According to PBEsol, monoclinic SnGe<sub>2</sub>Si<sub>3</sub>N<sub>8</sub> (C2) ((001) plane strained biaxially by -1%) has a unit-cell parameter a of 9.385 Å, a b of 6.732 Å, a c-axis lattice parameter of 6.617 Å, a ρ<sub>calc</sub> of 5.030 g/cm^3, a mean NN distance of 1.765 Å and a min. Sn–1NN distance of 1.971 Å.

According to PBE, rhombohedral ordered Zr<sub>0.5</sub>Ti<sub>0.5</sub>N (R-3m) (-1.2% [11-20] uniaxial strain) has a unit-cell parameter a of 3.136 Å, a c-axis lattice parameter of 15.36 Å, a ρ<sub>calc</sub> of 6.410 g/cm^3, a mean NN distance of 2.184 Å, a min. N–1NN distance of 2.158 Å and a d<sub>max</sub> from N to its first coordination shell of 2.267 Å.

At the PBE level, orthorhombic ordered Hf<sub>0.5</sub>Ti<sub>0.5</sub>Si<sub>2</sub> (Amm2) ((001) plane strained biaxially by -3%) shows a unit-cell parameter a of 3.508 Å, a b of 3.504 Å, a c-axis lattice parameter of 14.50 Å, a ρ<sub>calc</sub> of 6.312 g/cm^3, a mean NN distance of 2.480 Å and a min. Si–1NN distance of 2.367 Å.

According to PBE, rhombohedral GaAl<sub>2</sub>B<sub>2</sub>N<sub>5</sub> (R3m) (-1.2% [0001] uniaxial strain) has a unit-cell parameter a of 2.946 Å, a c-axis lattice parameter of 35.63 Å, a ρ<sub>calc</sub> of 4.005 g/cm^3, a mean NN distance of 1.706 Å, a min. B–1NN distance of 1.512 Å and a d<sub>max</sub> from B to its first coordination shell of 1.518 Å.

According to PBEsol, titanium dioxide-II (-1% [010] uniaxial strain) has a unit-cell parameter a of 4.561 Å, a b of 5.443 Å, a c-axis lattice parameter of 4.894 Å, a ρ<sub>calc</sub> of 4.365 g/cm^3, a mean NN distance of 1.871 Å and a min. O–1NN distance of 1.871 Å. When TiO2 (Pbcn) is measured, a = 4.531, b = 5.501, c = 4.906 Å (powder, on the paper's own axes). When unstrained TiO2 (srilankite, Pbcn) is measured, the density is 4.39 g/cm³.

According to PBEsol, monoclinic TiPdPt<sub>2</sub>Si<sub>3</sub>Ge (Pm) (-2.25% [001] uniaxial strain) has a unit-cell parameter a of 5.610 Å, a b of 3.602 Å, a c-axis lattice parameter of 6.049 Å, a ρ<sub>calc</sub> of 9.527 g/cm^3, a mean NN distance of 2.451 Å and a min. Pd–1NN distance of 2.422 Å.

According to PBE, hexagonal TiSiC<sub>2</sub> (P6<sub>3</sub>mc) has a unit-cell parameter a of 3.193 Å, a c-axis lattice parameter of 10.72 Å, a ρ<sub>calc</sub> of 3.507 g/cm^3 and a mean NN distance of 1.940 Å.

At the PBE level, GaAl2BP4 (Pm) (-1% biaxial strain in the (001) plane) shows a unit-cell parameter a of 7.404 Å, a b of 3.667 Å, a c-axis lattice parameter of 10.70 Å, a ρ<sub>calc</sub> of 2.955 g/cm^3, a mean NN distance of 2.192 Å and a min. P–1NN distance of 1.997 Å.

According to PBE, orthorhombic FeTeSe (Pmn2<sub>1</sub>) ((001) plane strained biaxially by +2%) has a unit-cell parameter a of 3.834 Å, a b of 5.122 Å, a c-axis lattice parameter of 5.990 Å, a ρ<sub>calc</sub> of 7.408 g/cm^3, a mean NN distance of 2.458 Å and a min. Se–1NN distance of 2.428 Å.

According to PBEsol, Sn2Si3 (Cm) has a unit-cell parameter a of 21.52 Å, a b of 4.152 Å, a c-axis lattice parameter of 5.883 Å, a ρ<sub>calc</sub> of 4.221 g/cm^3, a mean NN distance of 2.464 Å and a lattice parameter β (conventional cell) of 105.6 deg.

At the LDA level, orthorhombic ordered Hf<sub>0.5</sub>Ti<sub>0.5</sub>Si (Pmc2<sub>1</sub>) shows a unit-cell parameter a of 3.665 Å, a b of 10.10 Å, a c-axis lattice parameter of 6.632 Å, a ρ<sub>calc</sub> of 7.644 g/cm^3, a mean NN distance of 2.499 Å and a min. Hf–1NN distance of 2.627 Å.

At the r²SCAN+rVV10 level, hexagonal NbWSe<sub>4</sub> (P-6m2) shows a unit-cell parameter a of 3.380 Å, a c-axis lattice parameter of 13.00 Å, a ρ<sub>calc</sub> of 7.652 g/cm^3, a mean NN distance of 2.564 Å, a min. Se–1NN distance of 2.547 Å and a d<sub>max</sub> from Se to its first coordination shell of 2.582 Å.

At the PBEsol level, trigonal ordered Ge<sub>0.25</sub>Si<sub>0.75</sub>O<sub>2</sub> (P321) shows a unit-cell parameter a of 5.067 Å, a c-axis lattice parameter of 17.62 Å, a ρ<sub>calc</sub> of 2.415 g/cm^3, a mean NN distance of 1.636 Å and a min. O–1NN distance of 1.619 Å.

According to r2SCAN, rhombohedral Hf<sub>2</sub>Zr<sub>2</sub>C<sub>3</sub>N (R-3m) ((0001) plane strained biaxially by -1%) has a unit-cell parameter a of 3.254 Å, a c-axis lattice parameter of 32.37 Å, a ρ<sub>calc</sub> of 9.895 g/cm^3, a mean NN distance of 2.278 Å, a min. N–1NN distance of 2.326 Å and a d<sub>max</sub> from N to its first coordination shell of 2.326 Å.

At the PBEsol level, trigonal ordered Cd<sub>0.5</sub>Zn<sub>0.5</sub>Te (P3m1) (pressure: 6 GPa) shows a unit-cell parameter a of 4.253 Å, a c-axis lattice parameter of 7.124 Å, a ρ<sub>calc</sub> of 6.444 g/cm^3, a mean NN distance of 2.591 Å and a ⟨d<sub>NN</sub>⟩ (Te site, 4-fold coordination) of 2.631 Å.

According to PBEsol, orthorhombic InGa<sub>2</sub>As<sub>3</sub> (Imm2) (pressure: 2 GPa) has a unit-cell parameter a of 4.057 Å, a b of 12.18 Å, a c-axis lattice parameter of 5.751 Å, a ρ<sub>calc</sub> of 5.601 g/cm^3, a mean NN distance of 2.453 Å and a min. Ga–1NN distance of 2.425 Å.

At the PBE level, cubic InAlO<sub>3</sub> (Pm-3m) (pressure: 6 GPa) shows a unit-cell parameter a of 3.674 Å, a ρ<sub>calc</sub> of 6.356 g/cm^3, a mean NN distance of 1.989 Å, a min. In–1NN distance of 2.598 Å, a d<sub>max</sub> from In to its first coordination shell of 2.598 Å and a (V − V<sub>0</sub>)/V<sub>0</sub> of -3.076 %.

According to PBE+U, CsMnPtF5 (Imma) has a unit-cell parameter a of 6.890 Å, a b of 7.798 Å and a c-axis lattice parameter of 10.88 Å.

At the PBEsol level, SnGeSeTe (R3m) (-3% biaxial strain in the (0001) plane) shows a unit-cell parameter a of 4.052 Å, a c-axis lattice parameter of 21.57 Å, a ρ<sub>calc</sub> of 6.463 g/cm^3, a mean NN distance of 2.811 Å, a min. Ge–1NN distance of 2.808 Å and a d<sub>max</sub> from Ge to its first coordination shell of 2.957 Å.

According to PBE, rhombohedral CSi<sub>3</sub> (R3m) ((0001) plane strained biaxially by -2.4%) has a unit-cell parameter a of 3.324 Å, a c-axis lattice parameter of 18.08 Å, a ρ<sub>calc</sub> of 2.773 g/cm^3, a mean NN distance of 2.024 Å, a min. Si–1NN distance of 1.919 Å and a d<sub>max</sub> from Si to its first coordination shell of 2.356 Å.

According to PBE, cubic AlCu (Pm-3m) (pressure: 8 GPa) has a unit-cell parameter a of 2.930 Å, a ρ<sub>calc</sub> of 5.973 g/cm^3, a mean NN distance of 2.538 Å, a min. Al–1NN distance of 2.538 Å, a d<sub>max</sub> from Al to its first coordination shell of 2.538 Å and a (V − V<sub>0</sub>)/V<sub>0</sub> of -5.542 %. In experiments on AlCu (η, C2/m) at ambient pressure, the density is 5.31 g/cm³.

At the PBEsol level, rhombohedral Li<sub>2</sub>Si (R-3m) (-2% [0001] uniaxial strain) shows a unit-cell parameter a of 4.343 Å, a c-axis lattice parameter of 18.02 Å, a ρ<sub>calc</sub> of 1.420 g/cm^3, a mean NN distance of 2.479 Å, a min. Li–1NN distance of 2.571 Å and a d<sub>max</sub> from Li to its first coordination shell of 3.126 Å. Measurements on unstrained Li2Si (C2/m) find a density of 1.364 g/cm³.

According to PBEsol, orthorhombic Cu<sub>4</sub>PdNiSn<sub>2</sub> (Pmm2) ((001) plane strained biaxially by -3%) has a unit-cell parameter a of 4.185 Å, a b of 5.233 Å, a c-axis lattice parameter of 4.973 Å, a ρ<sub>calc</sub> of 10.01 g/cm^3, a mean NN distance of 2.557 Å and a d<sub>max</sub> from Pd to its first coordination shell of 2.972 Å.

At the PBEsol level, hexagonal Ni<sub>2</sub>Ge (dinickel germanide) (P6<sub>3</sub>/mmc) (+2% [0001] uniaxial strain) shows a unit-cell parameter a of 3.959 Å, a c-axis lattice parameter of 5.117 Å, a ρ<sub>calc</sub> of 9.085 g/cm^3, a mean NN distance of 2.377 Å, a min. Ni–1NN distance of 2.286 Å and a d<sub>max</sub> from Ni to its first coordination shell of 2.619 Å. Measurements on unstrained Ni2Ge (NiAs type, P63/mmc) find a = 3.95, c = 5.04 Å (composition may deviate from nominal).

According to r2SCAN, orthorhombic PtPdGeSi (Pmc2<sub>1</sub>) has a unit-cell parameter a of 3.592 Å, a b of 6.137 Å, a c-axis lattice parameter of 5.668 Å, a ρ<sub>calc</sub> of 10.69 g/cm^3, a mean NN distance of 2.460 Å and a min. Pt–1NN distance of 2.483 Å.

According to PBEsol, orthorhombic PtCo<sub>11</sub> (Pmm2) (pressure: 10 GPa) has a unit-cell parameter a of 2.484 Å, a b of 11.86 Å, a c-axis lattice parameter of 4.249 Å, a ρ<sub>calc</sub> of 11.19 g/cm^3, a mean NN distance of 2.396 Å and a ⟨d<sub>NN</sub>⟩ (Pt site, 12-fold coordination) of 2.498 Å.

At the PBEsol level, tetragonal Al<sub>2</sub>Au (I4/mcm) ((110) plane strained biaxially by +1.5%) shows a unit-cell parameter a of 6.193 Å, a c-axis lattice parameter of 5.422 Å, a ρ<sub>calc</sub> of 8.020 g/cm^3, a mean NN distance of 2.664 Å, a min. Au–1NN distance of 2.698 Å and a d<sub>max</sub> from Au to its first coordination shell of 2.737 Å. As measured, unstrained Al2Au (fcc, Fm-3m) has a density of 7.71 g/cm³ (X-ray density from lattice constant).

At the PBE+D3(BJ) level, trigonal WMoSSe<sub>3</sub> (P3m1) ((0001) plane strained biaxially by -2%) shows a unit-cell parameter a of 3.180 Å, a c-axis lattice parameter of 12.70 Å, a ρ<sub>calc</sub> of 8.192 g/cm^3, a mean NN distance of 2.478 Å, a min. Se–1NN distance of 2.509 Å and a d<sub>max</sub> from Se to its first coordination shell of 2.527 Å.

According to PBEsol, a 2D sheet of S8 V1 W1 Zr2 (remark: not the ground state) has a unit-cell parameter a of 6.795 Å, a b of 11.81 Å, a mean NN distance of 2.421 Å and a geometric thickness (center to center of the outermost atoms) of 3.060 Å.

At the PBEsol level, orthorhombic FePt<sub>2</sub>Ni (Pmmm) (+1.2% [001] uniaxial strain) shows a unit-cell parameter a of 2.676 Å, a b of 3.613 Å, a c-axis lattice parameter of 5.449 Å, a ρ<sub>calc</sub> of 15.91 g/cm^3, a mean NN distance of 2.626 Å and a min. Fe–1NN distance of 2.634 Å. Measurements on unstrained FePt2Ni (ferronickelplatinum, P4/mmm) find a density of 15.39 g/cm³.

At the r2SCAN level, orthorhombic Ag<sub>5</sub>CuSn<sub>2</sub> (Pmm2) (+1% [010] uniaxial strain) shows a unit-cell parameter a of 4.722 Å, a b of 5.954 Å, a c-axis lattice parameter of 5.163 Å, a ρ<sub>calc</sub> of 9.612 g/cm^3, a mean NN distance of 2.896 Å and a min. Sn–1NN distance of 2.871 Å.

At the r2SCAN level, trigonal InPO<sub>4</sub> (indium phosphate) (P3<sub>1</sub>21) shows a unit-cell parameter a of 4.937 Å, a c-axis lattice parameter of 11.72 Å, a ρ<sub>calc</sub> of 4.225 g/cm^3, a mean NN distance of 1.619 Å, a min. In–1NN distance of 2.031 Å and a d<sub>max</sub> from In to its first coordination shell of 2.061 Å. When InPO4 (orthorhombic, Cmcm) is measured, the density is 4.828 g/cm³.